First-principles data

Sc3RuIr2Al3 [P-62m], under uniaxial strain of -3.6% in the [0001] direction; r2SCAN meta-GGA; volume: 16.5 Å³ per atom
Ba3CaO4 [Cmmm]; MACE-MPA-0 (machine-learned potential); bulk modulus: 70 GPa
La4PSbAs2 [Cmmm], -2.25% biaxial strain in the (001) plane; r2SCAN meta-GGA; volume: 29.7 Å³ per atom
YCrRh6 [P4/mmm]; DFT-LDA; formation energy: -0.28 eV per atom
Ti5Co6Ni [Immm]; EAM (force field) (remark: doubtful: it relaxed to a cell whose proportions differ from the given one's by over 8%); bulk modulus: 142 GPa
Ba2HfZrF12 [C222], +1% equibiaxial strain in (100); r2SCAN meta-GGA (remark: doubtful); hole mass (harmonic mean over directions): 1.872 m_e
C10H4Br2N4S4 [P21/c], at 3 GPa; r2SCAN+D3(BJ); lattice constant a: 10.79 Å; lattice constant b: 6.125 Å; lattice constant c: 10.04 Å; density: 2.504 g/cm³; mean distance to the nearest neighbour: 1.344 Å; shortest distance from H to its first shell of neighbours: 1.075 Å [expt.: C10H4Br2N4S4 (P21/c): a = 11.234, b = 6.05, c = 11.38 Å (single crystal, 296 K, single-crystal X-ray diffraction, on the paper's own axes)]
KMg4Bi3 [R-3m]; TASK; mean electron effective mass: 0.15 electron masses
Ti5Ni6Al [Immm]; MACE-MPA-0 (machine-learned potential); shear modulus (Hill average): 31.89 GPa; Young's modulus (Hill average): 88.87 GPa; Poisson's ratio (Hill average): 0.393; longitudinal speed of sound in a polycrystal: 5.344 km/s; transverse speed of sound in a polycrystal: 2.241 km/s; elastic Debye temperature: 317.1 K
Hf2FeN [P63/mmc]; PET-OMat-S (machine-learned potential); elastic constant C44: 69.19 GPa; Poisson's ratio (Hill average): 0.276; longitudinal speed of sound in a polycrystal: 4.577 km/s; transverse speed of sound in a polycrystal: 2.547 km/s; elastic Debye temperature: 346.9 K
TiMo4Co [C2/m]; DFT (PBEsol); net magnetic moment: 0.27 μB per atom
Zr3PtPdNiAl3 [P-62m]; DFT (PBEsol); volume: 16.8 Å³ per atom
Sc2MnCuGe4 [Amm2]; DFT (PBEsol); density: 6.604 g/cm³; mean distance to the nearest neighbour: 2.529 Å; lattice constant a: 6.388 Å; lattice constant b: 3.935 Å; lattice constant c: 9.982 Å; mean distance from the Ge site to its 12 nearest neighbours: 2.838 Å
Hf4InGa [Cmmm]; DFT (PBEsol); density of states within about 0.2 eV of the Fermi level: 0.432 states/eV per atom
Ca3SiO [Pm-3m]; vdW-DF-C09; formation energy: -1.72 eV per atom
YbI2 [Pnma], on the lattice of EuI2; HSE06 hybrid DFT; mean electron effective mass: 0.29 electron masses